Calculated properties

PbBiO2Cl [Cmcm] by vdW-DF-cx => computed band gap 2.01 eV [measured: optical gap 2.45 eV (at an unstated temperature, by diffuse reflectance, on a powder)]
Tl2Ba2CaCu2O8 [I4/mmm] by r2SCAN+D3 => spin contribution to the Cu magnetic moment 0.43 Bohr magnetons
Pb7Bi4Se13 [C2/m], r2SCAN+rVV10 optimized structure by HSE06 with spin-orbit coupling => computed minimum direct band gap 0.33 eV [measured: optical gap 0.23 eV (at an unstated temperature, by diffuse reflectance)]
Fe2P [P-62m] by r2SCAN+D3 => bulk modulus 237 GPa [measured: bulk modulus 165 GPa (powder)]